First-principles data

At the DFT (LDA) level, substitutional As on the Se site in a sheet of Mo2 S2 Se1 Te1 (doped with 25% arsenic) (remark: doubtful) shows a work function of 5.16 eV.
According to DFT-PBE, Pb substituting for Al in a sheet of MgAl2H8 (1 in 8) (remark: doubtful) has a work function of 4.34 eV.
According to DFT (r2SCAN), Al6 Nb1 Ta1 (010) (No. 12) (thickness t = 3.8 Å) has a work function of 4.29 eV.
According to DFT-PBE, Pt1 Sc2 (001) (No. 62) (thickness t = 4.1 Å) has a work function of 2.75 eV.
At the DFT-PBE level, the (10-10) surface of LiZrTa (P63/mmc) (4.1 Å film) shows a work function of 3.04 eV.
As measured, S2 Ta1 (P63/mmc) has a work function of 5.6 eV. According to PBE+D3(BJ), a 2D sheet of S2 Ta1 (No. 166) (layer count 2) has a work function of 5.06 eV.
At the DFT-PBE level, N4 Ti3 Zr1 (010) (No. 12) (thickness t = 7.6 Å) shows a work function of 2.59 eV.
According to DFT-PBEsol, the (100) surface of Ti2Co4AgAl (Cmmm) (9.1 Å film) has a work function of 4.58 eV.
In experiments on NbSe2 (P63/mmc), the work function is 5.9 eV. At the DFT (LDA) level, a 2D sheet of 4Ha-NbSe2 (layer count 3) shows a work function of 5.84 eV.
According to DFT (LDA), Cr1 S2 (110) (No. 122) (thickness t = 5.4 Å) (remark: doubtful: the cells may differ in a second way, such as a distortion that only some of them made, so their differences needn't come from the stated change) has a work function of 6.07 eV.
At the DFT-PBE level, a 2D sheet of Bi1 C2 Nb1 (No. 160) (layer count 2) (remark: doubtful) shows a work function of 5.80 eV.
According to DFT (LDA), Al2 Mn1 Ni1 (110) (No. 123) (thickness t = 3.9 Å) has a work function of 4.71 eV.
At the PBE+D3(BJ) level, a 2D sheet of Mo1 Nb1 Se4 (No. 51) (layer count 2) shows a work function of 5.51 eV.
At the BLYP level, FeSi-type ZrSb (001) (thickness t = 5.6 Å) shows a work function of 3.96 eV.
At the PW91 level, the (001) surface of MoSi2-type Au2Al (I4/mmm) (8.7 Å film) shows a work function of 4.48 eV.
At the DFT-PBE level, As1 Nb2 P1 (010) (No. 44) (thickness t = 6.8 Å) shows a work function of 4.39 eV.
At the DFT-PBEsol level, N2 Ta1 W1 (100) (No. 44) (thickness t = 4.4 Å) shows a work function of 4.29 eV.
Measurements on C1 W2 (phase not stated) find a work function of 4.58 eV (Richardson value, A = 190 A/cm2K2, thermionic emission). According to DFT-PBE, C1 W2 (001) (No. 60) (thickness t = 7.8 Å) has a work function of 3.92 eV.
According to DFT-PBEsol, Bi2 O2 S1 (100) (No. 139) (thickness t = 5.7 Å) has a work function of 4.31 eV.
According to DFT (LDA), As1 Cu1 N2 (110) (No. 122) (thickness t = 6.4 Å) has a work function of 5.40 eV.
At the WC level, As1 Cu1 Si1 Zr1 (100) (No. 129) (thickness t = 5.5 Å) shows a work function of 4.50 eV.
At the DFT-PBE level, Hf1 Ta1 (11-20) (No. 166) (thickness t = 6.1 Å) shows a work function of 2.88 eV.
At the DFT-PBE level, the (010) surface of Ti5CN4 (Immm) (6.4 Å film) shows a work function of 3.09 eV.
At the r2SCAN+rVV10 level, a 2D sheet of Pd1 S6 W1 Zr1 (No. 8) (1-layer) (remark: doubtful) shows a work function of 6.05 eV.